- Nb2 O6 Pb1 Sr1 [P4/mmm]: SevenNet-l3i5 (machine-learned potential) atomic volume 14 Å3/atom
- rutile manganese(IV) oxide: SevenNet-0 (machine-learned potential) atomic volume 10 Å3/atom; vs lab value: volume 9.25 Å³/atom (diffraction)
- Mo4SSe7 [P3m1], +0.8% biaxial strain in the (0001) plane: GFN1-xTB (tight binding) (remark: doubtful: it relaxed to a cell whose proportions differ from the given one's by over 8%) hole effective mass (harmonic mean over directions) 1.388 m0, elastic strain energy 1.262 meV/atom, direction-averaged in-plane stress σ$_{ip}$ (positive for tension) 1.233 GPa
- Hf1 N3 Ti1 Zr1 [P3m1]: DFT (PBE) c-axis resistivity scaling figure of merit (ρ$_{0λ}$) 9.105 10⁻¹⁶ Ω m²
- Ge2 Ir1 Pd1 [P2$_1$]: DFT (PBE) (remark: doubtful: it includes the strain energy of another functional's geometry) heat of formation -0.2 eV/atom
- Mo5 Nb2 [Fmmm]: DFT (PBEsol) lattice parameter along the a axis 3.163 Å, b-axis lattice constant 4.500 Å, length of lattice vector c 31.24 Å, volumetric mass density 9.942 g cm⁻³, ⟨d$_{NN}$⟩ 2.702 Å, distance from molybdenum to the closest atom in its first coordination shell 2.677 Å
- 1T-tantalum(IV) selenide, (0001) in-plane biaxial strain of +1%: rev-vdW-DF2 lowest Γ-point phonon frequency excluding acoustic modes (imaginary reported as negative) 145.3 cm^-1
- Fe3 O6 S1 [R3]: DFT (r2SCAN) near-Fermi-level density of states (DOS, window half-width ≈ 0.2 eV) 0.509 states/eV per atom, spin polarization around the Fermi energy -91.95 %, maximum local spin moment 3.827 Bohr magnetons